Simulation summary

compound  space group  system  method  calculated bandgap [eV]  experiment
InAlAsSb  Pmm2  on the lattice of GaAlAsSb  HSE06+D3(BJ)  1.27  -
Al4AsPSb2  Pm  -  GW (G0W0@PBE)  1.28  -
MgZnO2  P3m1  +2% biaxial strain in the (0001) plane  PBE  1.69  Mg0.5Zn0.5O (alloy): band gap 4.5 eV (film, metastable solid solution)
Cs2O  R-3m  -  PBE0  2.08  band gap 1.65 eV (powder, 4.2 K, optical absorption)